DFT results

monoclinic GaAl2N2As (P21)
functional: DFT-PBE
bulk modulus: 129 GPa

rhombohedral Sc4Zr3O12 (R-3)
functional: DFT (LDA)
remark: doubtful
mean electron effective mass: 1.54 electron masses

CrVO4-III, Mo on the vanadium site, with 25% molybdenum
functional: PBE+U
calculated widest gap near the Fermi level: 1.538 eV
calculated gap between filled and empty levels: 0.138 eV
experiment: undoped CrVO4 (orthorhombic CrVO4-type (phase III), Cmcm): band gap = 2.62 eV (powder, 300 K, optical absorption)

CoCu (C2/m)
functional: DFT-PBEsol
net magnetic moment: 0.77 μB per atom

orthorhombic AgCuO (Cmme)
functional: DFT-PBE
lattice constant a: 6.064 Å
lattice constant b: 7.429 Å
lattice constant c: 4.219 Å

orthorhombic HfZrNbN3 (Imm2)
functional: DFT-PBEsol
density of states within about 0.2 eV of the Fermi level: 0.320 states/eV per atom

trigonal HfTe2 (P-3m1), isolated sheet, 5 ML
functional: PBE+D3(BJ)
work function: 4.76 eV

rhombohedral Sn2GeSi (R3m), Sb on the Ge site, with 14.3% antimony
functional: DFT-r2SCAN
density of states within about 0.4 eV of the Fermi level: 0.195 states/eV per atom

trigonal La2Ni2Pd2Zn3Ge3 (P-3m1)
functional: DFT-r2SCAN
calculated band gap: 0.00 eV

K2NiF4-type Rb2CdCl4
functional: PET-MAD-S 1.6 (machine-learned potential)
volume: 31.5 Å³ per atom

monoclinic Ge5Si7 (Cm), neutral Si vacancy (site 5 of 7), 36-atom simulation cell
functional: DFT-PBE
remark: doubtful
net spin moment of the cell: 0.333 μB
largest spin moment on one atom: 0.203 μB

trigonal FeCo2 (P-3m1), (0001) surface, 12.3 Å thick
functional: DFT-PBEsol
net magnetic moment: 1.98 μB per atom